Calculated properties

Compound & Space group & Method & Longitudinal elastic wave velocity [km s⁻¹] & Shear wave velocity [km s⁻¹] & θ$_{D}$ [K] & experiment \\
\hline
GaP & - & vdW-DF-cx & 6.07 & 3.55 & 426 & longitudinal speed of sound 6.3 km/s, transverse speed of sound 3.75 km/s, Debye temperature 444 K (from the low-temperature elastic constants, on a single crystal) \\
InAs & - & PBE+D3 & 3.99 & 2.15 & 232 & longitudinal speed of sound 4.28 km/s, transverse speed of sound 2.35 km/s, Debye temperature 249 K (sphalerite) \\
LiSn$_{2}$As$_{2}$ & R-3m & vdW-DF2 & 2.77 & 1.30 & 108 & - \\
rocksalt NiO & - & optB86b-vdW & 6.72 & 3.36 & 533 & longitudinal speed of sound 6.6 km/s (293 K), transverse speed of sound 3.68 km/s (293 K), Debye temperature 595 K (NaCl structure, calorimetric) \\
LaTe$_{3}$ & Cmcm & SCAN & 3.02 & 1.71 & 162 & Debye temperature 180 K (from the low-temperature heat capacity, on a single crystal) \\
Ir & - & DFT-PBE & 5.41 & 3.17 & 428 & longitudinal speed of sound 5.444 km/s (298 K, quasi-isotropic), transverse speed of sound 3.14 km/s (cubic, 0 K), Debye temperature 420 K (cubic) \\
FeGa$_{3}$ & P4$_{2}$/mnm & OFR2 & 5.47 & 3.20 & 423 & Debye temperature 382 K (single crystal, calorimetric, T^3 term of heat capacity below 3 K) \\
rocksalt NaBr & Fm-3m & AM05 & 3.25 & 1.87 & 205 & longitudinal speed of sound 3.33 km/s (298 K), transverse speed of sound 1.89 km/s (at 298 K), Debye temperature 225 K (rocksalt, calorimetric, low-temperature limit) \\
chalcopyrite CuInTe$_{2}$ & - & optB86b-vdW & 3.48 & 1.78 & 188 & longitudinal speed of sound 3.516 km/s (polycrystal, 295 K, ultrasonic pulse-echo), transverse speed of sound 1.85 km/s (at room temperature, by ultrasonic pulse-echo, on a polycrystal), Debye temperature 195 K (chalcopyrite) \\
RbC$_{8}$ & Fddd & vdW-DF3-opt2 & 8.82 & 5.29 & 351 & Debye temperature 361.9 K (calorimetric, low-temperature calorimetry) \\
hcp Tm & P6$_{3}$/mmc & rVV10 & 3.11 & 1.83 & 193 & longitudinal speed of sound 3.009 km/s (293 K), transverse speed of sound 1.809 km/s (293 K), Debye temperature 200 K (compiled low-temperature limit) \\
Hf$_{2}$InC MAX phase & P6$_{3}$/mmc & optB88-vdW & 4.76 & 2.85 & 360 & Debye temperature 330 K (211 MAX phase, calorimetric) \\
cubic NiSe$_{2}$ & - & DFT-r2SCAN & 4.79 & 2.90 & 362 & Debye temperature 297 K (calorimetric) \\
Rh & - & rev-vdW-DF2 & 6.28 & 3.60 & 494 & longitudinal speed of sound 6194 m/s (fcc), transverse speed of sound 3470 m/s, Debye temperature 512 K (compiled low-temperature limit) \\
orthorhombic ZnSb & - & r2SCAN+D3 & 4.06 & 2.36 & 270 & longitudinal speed of sound 4.088 km/s (polycrystal, 295 K, ultrasonic pulse-echo), transverse speed of sound 2.245 km/s (300 K, Hill average of the ultrasonic elastic constants of Balazyuk et al.), Debye temperature 248 K (orthorhombic ZnSb, single crystal, calorimetric, heat capacity) \\
Eu & Im-3m & vdW-DF-cx & 2.09 & 1.19 & 108 & Eu (phase not stated): Debye temperature 118 K (from elastic constants, at 0 K) \\